Computed values

Formula, Symmetry, Case, Theory, Remark, Result, experimental value
L12 Mn3Ir, -, -, vdW-DF2, -, a 3.777 Å, a = 3.78 Å (L12 (AuCu3 type))
rhombohedral S, R-3, -, OFR2, -, a 10.694 Å; c-axis length 4.304 Å, "a = 10.818, c = 4.28 Å (rhombohedral S6, hexagonal axes)"
orthorhombic Ga1 K1 Se4 Sn1, No. 23, -, PBE0, -, a 6.478 Å; lattice parameter b 8.469 Å; c-axis length 8.406 Å, -
orthorhombic Cu2 S4 Sn1 Tl2, No. 72, -, "r2SCAN+rVV10, corrected for spin-orbit coupling", -, formation energy -0.38 eV atom⁻¹, -
zinc-blende aluminum phosphide, No. 216, -, r2SCANh, -, maximum Gamma-point phonon wavenumber with the LO-TO correction 506 cm⁻¹; long-wavelength LO phonon frequency ω_LO 506 cm⁻¹, "zone-centre LO phonon = 61.98 meV, or 499.9 cm⁻¹ (zincblende, 300 K)"
beta-gallium(II) sulfide, -, -, OFR2, -, cell volume per atom 22.0 Å³ per atom, volume = 21.57 Å³/atom (diffraction)
K2Zn(CN)4, Fd-3m, -, vdW-DF3-opt2, -, a 12.437 Å, a = 12.54 Å (spinel)
orthorhombic silver niobate, No. 57, -, HSE06, -, theoretical lowest direct bandgap 3.38 eV, "band gap = 2.8 eV (polycrystal, UV-vis absorption)"
T′-phase neodymium cuprate, -, -, PBE+D3, "the same as without the splitting, since it is a metal in PBE+D3", maximum Gamma-point phonon wavenumber with the LO-TO correction 505 cm⁻¹, -
AlSb, F-43m, -, r2SCAN, -, a 6.178 Å, "a = 6.136 Å (sphalerite, 298 K)"
rock-salt europium telluride, No. 225, -, revPBE, -, a 6.625 Å, "a = 6.598 Å (rock salt, bulk)"
antifluorite beryllium carbide, -, -, r2SCAN, -, cell volume per atom 6.7 Å³ per atom, volume = 6.77 Å³/atom (diffraction)
monoclinic S3 Sn1 Tl2, No. 12, on the r2SCAN+rVV10 structure, r2SCANh, -, theoretical lowest direct bandgap 1.60 eV, band gap = 1.44 eV (monoclinic)
orthorhombic Cd1 Cs2 Se8 Sn3, No. 19, -, AM05, -, cell volume per atom 36.7 Å³ per atom, "volume = 33.44 Å³/atom (293 K, diffraction)"
monoclinic copper diphosphide, No. 14, -, r2SCAN, -, theoretical lowest direct bandgap 1.02 eV, -
hexagonal As2 Eu1 In2, No. 194, -, HSE06+D3, -, Debye temperature θ_D 260 K, -